First-principles data

crystal & symmetry & system & theory & volume per atom [Å^3/atom] & measured \\
\hline
Zr3N4 & I-43d & - & DFT-PBE & 16.1 & - \\
rhombohedral GeTe & - & ε_[112̄0] = +1.5%, uniaxial & DFT-PBEsol & 26.3 & unstrained GeTe (Fm-3m): volume = 27.16 Å³/atom (diffraction) \\
titanium niobium nitride (Ti₂NbN₃) & Immm & under biaxial strain of +0.75% in the (001) plane & SevenNet-l3i5 (machine-learned potential) & 10.1 & - \\
hexagonal O₃Y₂ & P3̄m1 & 2.5 GPa & DFT-PBE & 13.5 & O3Y2 (Ia-3) at ambient pressure: volume = 14.89 Å³/atom (diffraction) \\
InGaSc2N4 & P3m1 & P3m1 order with 40% unlike pairs & MACE-MPA-0 (machine-learned potential) & 14.2 & - \\
TiNbCu4 & Amm2 & - & DFT-PBEsol & 13.2 & - \\
ordered Cd₀.₅Hg₀.₅S & R3m & under biaxial strain of +1.2% in the (0001) plane & Stillinger-Weber (force field) & 25.4 & - \\
calcium iron iodide (Ca₂FeI₆) & Fm3̄m & - & SevenNet-l3i5 (machine-learned potential) & 34.0 & - \\